Task: estimate the DFT-r2SCAN result for Bi2CN2O2 (P-3m1).
Answer: cell length a 3.918 Å, cell length c 8.238 Å, crystal density 7.429 g/cm3 and ⟨dNN⟩ 1.837 Å

Task: estimate the DFT-r2SCAN result for A15 Cr3Pt (Pm-3n) (+0.75% biaxial strain in the (111) plane).
Answer: cell length a 4.637 Å, crystal density 11.70 g/cm3, ⟨dNN⟩ 2.386 Å, shortest Pt nearest-neighbour distance 2.589 Å, maximum first-shell bond length around platinum 2.595 Å and lattice strain Δd/d0 of the (111) planes -1.028 %
As measured, unstrained Cr3Pt (A15, Pm-3n) has a = 4.706 Å.

Task: estimate the DFT-r2SCAN result for Nb3NiO8 (Cm).
Answer: cell length a 12.33 Å, unit-cell edge length b 3.963 Å, cell length c 6.709 Å, crystal density 4.925 g/cm3, ⟨dNN⟩ 1.915 Å and interaxial angle β in the conventional cell 106.8 °

Q: What does DFT-r2SCAN give for HgGeBi2 (I-42d) (+1.6% uniaxial strain along [110])?
A: The cell length a is 6.693 Å, the cell length c is 12.60 Å, the crystal density is 8.138 g/cm3, the ⟨dNN⟩ is 2.804 Å, the shortest Ge nearest-neighbour distance is 2.771 Å and the maximum first-shell bond length around germanium is 2.776 Å.

Q: What does DFT-PBEsol give for GdTe2 (P4/nmm)?
A: The cell length a is 4.387 Å, the cell length c is 8.849 Å, the crystal density is 8.043 g/cm3, the ⟨dNN⟩ is 3.150 Å, the shortest Gd nearest-neighbour distance is 3.173 Å and the maximum first-shell bond length around gadolinium is 3.256 Å.

Q: What does DFT-r2SCAN give for In4AlAsSb4 (R3m) ((0001) in-plane biaxial strain of -1%)?
A: The cell length a is 4.480 Å, the cell length c is 55.58 Å, the crystal density is 5.405 g/cm3, the ⟨dNN⟩ is 2.706 Å, the shortest As nearest-neighbour distance is 2.459 Å and the maximum first-shell bond length around arsenic is 2.711 Å.

Q: What does DFT-PBEsol give for FePdCu2 (I-4m2) (↑↑ spin arrangement)?
A: The cell length a is 3.655 Å, the cell length c is 7.372 Å, the crystal density is 9.755 g/cm3 and the ⟨dNN⟩ is 2.585 Å.

Q: What does DFT-r2SCAN give for c-Zr3N4 (I-43d)?
A: The cell length a is 6.776 Å, the crystal density is 7.039 g/cm3, the ⟨dNN⟩ is 2.219 Å and the minimum pair distance r_min around Zr sites is 2.219 Å.
Experiment gives it a = 6.74 Å (cubic (c-Zr3N4)) and a density of 7.15 g/cm³ (cubic (c-Zr3N4)).

Task: estimate the DFT-r2SCAN result for Mn7CuN2 (P4/mmm).
Answer: cell length a 3.950 Å, cell length c 7.983 Å, crystal density 6.348 g/cm3 and ⟨dNN⟩ 2.140 Å

Task: estimate the DFT-r2SCAN result for Co3Ni2 (R-3m).
Answer: cell length a 2.465 Å, cell length c 30.36 Å, crystal density 9.174 g/cm3 and ⟨dNN⟩ 2.465 Å

Q: What does DFT-r2SCAN give for Rh2Pd2SbAs (P4mm) (+2% uniaxial deformation along [110])?
A: The cell length a is 3.977 Å, the cell length c is 6.348 Å, the crystal density is 10.18 g/cm3, the ⟨dNN⟩ is 2.476 Å, the shortest Pd nearest-neighbour distance is 2.453 Å and the maximum first-shell bond length around palladium is 2.931 Å.

Q: What does DFT-r2SCAN give for LaRhPdSbAs (P4/nmm)?
A: The cell length a is 4.522 Å, the cell length c is 10.12 Å, the crystal density is 8.740 g/cm3, the ⟨dNN⟩ is 2.703 Å, the shortest As nearest-neighbour distance is 2.469 Å and the maximum first-shell bond length around arsenic is 2.469 Å.

Q: What does DFT-HSE06 give for AlSiO3 (P-31m) (+2% uniaxial deformation along [1-100])?
A: The cell length a is 4.773 Å, the cell length c is 5.566 Å, the crystal density is 3.156 g/cm3, the ⟨dNN⟩ is 1.707 Å, the shortest Si nearest-neighbour distance is 1.659 Å and the maximum first-shell bond length around silicon is 1.666 Å.

Task: estimate the DFT-HSE06 result for Sc2LiAgSe4 (Ima2).
Answer: cell length a 9.302 Å, unit-cell edge length b 9.280 Å, cell length c 7.952 Å, crystal density 5.038 g/cm3 and ⟨dNN⟩ 2.614 Å

Task: estimate the DFT-PBEsol result for CaCePd2As2 (Pmma) (-2.4% uniaxial deformation along [001]).
Answer: cell length a 7.689 Å, unit-cell edge length b 4.360 Å, cell length c 7.227 Å, crystal density 7.443 g/cm3, ⟨dNN⟩ 2.648 Å and shortest Pd nearest-neighbour distance 2.439 Å

Q: What does r2SCAN+D3(BJ) give for C2Cl4N3P (Cmcm)?
A: The cell length a is 7.014 Å, the unit-cell edge length b is 12.80 Å, the cell length c is 8.615 Å, the crystal density is 2.051 g/cm3, the ⟨dNN⟩ is 1.560 Å and the shortest Cl nearest-neighbour distance is 1.740 Å.

Q: What does DFT-r2SCAN give for W2Ru5Ir (Amm2)?
A: The cell length a is 4.346 Å, the unit-cell edge length b is 5.476 Å, the cell length c is 9.479 Å, the crystal density is 15.68 g/cm3 and the ⟨dNN⟩ is 2.681 Å.

Q: What does DFT-r2SCAN give for PbCdSn4S6 (P2/m) (at 2 GPa)?
A: The cell length a is 7.062 Å, the unit-cell edge length b is 4.058 Å, the cell length c is 9.846 Å, the crystal density is 5.808 g/cm3, the ⟨dNN⟩ is 2.804 Å and the shortest S nearest-neighbour distance is 2.753 Å.

Task: estimate the DFT-PBEsol result for La3CoInS7 (P6_3) (moments aligned ferromagnetically).
Answer: cell length a 9.922 Å, cell length c 6.253 Å, crystal density 5.077 g/cm3 and ⟨dNN⟩ 2.512 Å
When La3CoInS7 (P63) is measured, a = 10.131, c = 6.276 Å (X-ray diffraction).

Task: estimate the DFT-PBEsol result for HfFe4Al8 (I4/mmm) (at 7.5 GPa).
Answer: cell length a 8.362 Å, cell length c 4.847 Å, crystal density 6.052 g/cm3, ⟨dNN⟩ 2.490 Å, shortest Al nearest-neighbour distance 2.433 Å and maximum first-shell bond length around aluminum 3.085 Å

Task: estimate the DFT-HSE06 result for BaSr3O3 (Imm2) ((001) in-plane biaxial strain of -0.5%).
Answer: cell length a 8.110 Å, unit-cell edge length b 8.191 Å, cell length c 11.63 Å, crystal density 3.852 g/cm3, ⟨dNN⟩ 2.438 Å and shortest Sr nearest-neighbour distance 2.398 Å

Task: estimate the PBE+U result for Eu2Ni5Zn5 (Pmmm).
Answer: cell length a 3.964 Å, unit-cell edge length b 5.366 Å and cell length c 9.093 Å

Task: estimate the r2SCAN+rVV10 result for Mo3VSe3Te5 (P3m1) (at 6 GPa).
Answer: cell length a 3.389 Å, cell length c 25.83 Å, crystal density 7.843 g/cm3, ⟨dNN⟩ 2.593 Å, shortest Se nearest-neighbour distance 2.456 Å and maximum first-shell bond length around selenium 2.528 Å

Q: What does DFT-r2SCAN give for Ga2Al2N3P (Cm) (-1% uniaxial deformation along [001])?
A: The cell length a is 12.28 Å, the unit-cell edge length b is 3.328 Å, the cell length c is 5.680 Å, the crystal density is 4.282 g/cm3, the ⟨dNN⟩ is 1.977 Å and the shortest N nearest-neighbour distance is 1.920 Å.

Q: What does DFT-r2SCAN give for Pd2Pt6In (Imm2) (+2.25% biaxial strain in the (100) plane)?
A: The cell length a is 3.804 Å, the unit-cell edge length b is 8.622 Å, the cell length c is 8.633 Å, the crystal density is 17.57 g/cm3, the ⟨dNN⟩ is 2.772 Å and the shortest In nearest-neighbour distance is 2.774 Å.

Q: What does DFT-HSE06 give for AgAu3Hg4S4 (P-1) (+3% biaxial strain in the (100) plane)?
A: The cell length a is 6.460 Å, the unit-cell edge length b is 7.254 Å, the cell length c is 7.827 Å, the crystal density is 8.301 g/cm3, the ⟨dNN⟩ is 2.363 Å and the shortest Hg nearest-neighbour distance is 2.421 Å.

Q: What does DFT-HSE06 give for α-NbO2 (I4_1/a)?
A: The cell length a is 13.71 Å, the cell length c is 5.938 Å, the crystal density is 5.949 g/cm3, the ⟨dNN⟩ is 1.947 Å, the shortest O nearest-neighbour distance is 1.914 Å and the maximum first-shell bond length around oxygen is 2.164 Å.
In experiments on it, a = 13.68, c = 5.97 Å (tetragonal) and the density is 5.9 g/cm³ (X-ray).

Q: What does DFT-r2SCAN give for In6N2P3As (P3m1)?
A: The cell length a is 3.983 Å, the cell length c is 19.72 Å, the crystal density is 5.421 g/cm3 and the ⟨dNN⟩ is 2.368 Å.

Task: estimate the r2SCAN+D3(BJ) result for C4H10Br2CuN10 (P-1) (at 2 GPa).
Answer: cell length a 4.986 Å, unit-cell edge length b 6.206 Å, cell length c 8.877 Å, crystal density 2.659 g/cm3, ⟨dNN⟩ 1.287 Å and shortest H nearest-neighbour distance 1.018 Å
Measurements on C4H10Br2CuN10 (P-1) find a = 5.222, b = 6.508, c = 9.117 Å (295 K, X-ray powder diffraction, on the paper's own axes).

Q: What does DFT-PBEsol give for MnAu4Mg3 (I4/mmm) ((001) in-plane biaxial strain of +2.25%)?
A: The cell length a is 4.661 Å, the cell length c is 12.48 Å, the crystal density is 11.22 g/cm3, the ⟨dNN⟩ is 2.788 Å, the shortest Au nearest-neighbour distance is 2.782 Å and the maximum first-shell bond length around gold is 3.296 Å.

Task: estimate the DFT-r2SCAN result for NbMoN2 (R-3m) (at 3 GPa).
Answer: cell length a 3.128 Å, cell length c 14.65 Å, crystal density 8.701 g/cm3, ⟨dNN⟩ 2.178 Å, shortest Mo nearest-neighbour distance 2.183 Å and maximum first-shell bond length around molybdenum 2.183 Å

Q: What does DFT-r2SCAN give for ZrCr6Ge6 (P6/mmm) (-1.5% uniaxial deformation along [0001])?
A: The cell length a is 5.027 Å, the cell length c is 8.110 Å, the crystal density is 7.850 g/cm3, the ⟨dNN⟩ is 2.518 Å, the shortest Zr nearest-neighbour distance is 2.792 Å and the maximum first-shell bond length around zirconium is 3.224 Å.